| compound | space group | system | observed | functional | remark | result |
|---|---|---|---|---|---|---|
| Si5C3 | P1 | - | - | DFT-LDA | - | density of states N(E) averaged over approximately E_F ± 0.4 eV 0.107 states/eV per atom |
| In₆STe₅ | - | two-dimensional crystal | - | HSE06 hybrid DFT | doubtful | VBM depth below vacuum 5.9 eV |
| rocksalt InN(001) slab | Fm-3m | t_film = 18.6 Å | - | DFT-LDA | - | density of states N(E) averaged over approximately E_F ± 0.2 eV 0.068 states/eV per atom |
| CuP₂(001) slab | P2₁/c | t_film = 13.9 Å | - | PBE+D3(BJ) | doubtful: it includes the strain energy of another functional's geometry | surface energy per unit area 1.7 J/m² |
| LiNaNb₂O₆ | R3 | N on the O site (3-fold site), substituted fraction x = 1/24 | - | r2SCAN meta-GGA | doubtful: it includes the strain energy of another functional's geometry | substitution energy 5.3 eV |
| MoN₂Nb | P6₃/mmc | - | - | MACE-MPA-0 (machine-learned potential) | - | modulus of rigidity (Hill average) 183.2 GPa; Young's modulus E in the Hill approximation 476.0 GPa; elastic modulus C11 609.8 GPa; elastic modulus C12 252.9 GPa; elastic modulus C13 258.4 GPa; elastic modulus C33 832.0 GPa |
| YCl3 | C2/m | - | - | rSCAN | - | orientationally averaged effective hole mass (harmonic average) 1.485 m_0 |
| Ge₆MgMn₆ | P6/mmm | - | saturation moment per atom 0.9385 μB (polycrystal, in a saturating field, 5 K, magnetisation at 9 T) | r2SCAN+rVV10 | - | magnetic moment per atom 1.1 Bohr magnetons per atom |
| CrI3 | P3112 | sheet, 2 layers | - | DFT-LDA | - | electron affinity χ 4.9 eV |
| Hf5Ga3 | P63/mcm | - | - | LAK | doubtful: the average over energy may be far from the value at the Fermi level itself, and can even change the other way | density of states N(E) averaged over approximately E_F ± 0.4 eV 0.603 states/eV per atom |
| CoAuGeSi | Pmn21 | (100) surface, 7.1 Å film | - | DFT (PBE) | doubtful: it includes the strain energy of another functional's geometry | surface energy per unit area 1.0 J/m² |
| BiSbSe₂Te | R3m | two-dimensional crystal, 2-layer | - | HSE06 hybrid DFT | doubtful: the run may have ended in a false, metastable or unconverged electronic or spin state | VBM depth below vacuum 5.6 eV |